Computed values

DFT (r2SCAN) gives MgTe (R3m) a V/N of 33.8 Å³ per atom. Experimentally, MgTe (P63mc) has a volume of 33.00 Å³/atom (diffraction).
DFT (r2SCAN) gives Ag1 Al2 Ti1 (P-6m2, hexagonal) an elastic Debye temperature θ_D of 461.5 K.
DFT (r2SCAN) predicts that Ba1 Cu2 Hf1 S4 (I222, orthorhombic) (+2.4% strain along the [100] axis, no transverse cell relaxation) (remark: without LO-TO splitting) has a maximum zone-center phonon frequency (no LO-TO splitting) of 355 cm-1.
hybrid DFT (HSE06) gives ordered In0.5Ga0.5Sb (P3m1, trigonal) a heat of formation of -0.20 eV/atom.